Calculated properties

formula & symmetry & system & functional & remark & result & observed \\
\hline
PtCo2NiSi8 & R3m & - & SevenNet-l3i5 (machine-learned potential) & - & volume 13.6 Å³/atom & - \\
Ba2Zn3As2O2 & I4/mmm & - & DFT (r2SCAN) & doubtful: it includes the strain energy of another functional's geometry & energy of formation -1.46 eV/atom & - \\
strontium hafnium tin oxide (Sr2HfSnO6) & P4/m & +1.6% [100] uniaxial strain & DFT-PBEsol & - & mean electron mass 0.36 m_e & - \\
Ca-Sc-Fe compound CaScFe4 & F-43m & - & MACE-MPA-0 (machine-learned potential) & - & energy of formation 0.05 eV/atom & - \\
BN & - & sheet, +0.8% biaxial strain in its plane & LDA (VWN) & - & calculated band gap 4.50 eV & - \\
GaAlN2 & P3m1 & +1.5% biaxial strain in the (11-20) plane, other dimensions held & DFT-PBE & - & mean electron mass 0.21 m_e & - \\
BaNi2P2O8 & R-3 & +0.5% biaxial strain in the (10-10) plane & DFT (r2SCAN) & - & calculated band gap 3.14 eV & - \\
rock-salt InSb & Fm-3m & - & DFT-PBEsol & without LO-TO splitting & top optical phonon 109 cm-1 & InSb (F-43m): highest zone-centre phonon = 184.8 cm⁻¹ \\
NbTa5IrPt & Pmm2 & - & DFT (r2SCAN) & - & volume 17.1 Å³/atom & - \\
β-Sn3N4 & P63/m & - & SevenNet-0+D3(BJ) (machine-learned potential) & without LO-TO splitting & top optical phonon 727 cm-1 & - \\
Sc2GaY3N6 & Cm & - & DFT-PBEsol & - & mean electron mass 0.32 m_e & - \\
lithium iron hafnium oxide (LiFeHfO4) & I-4m2 & - & DFT (r2SCAN) & doubtful & hole mass (harmonic mean over directions) 7.418 m_e & - \\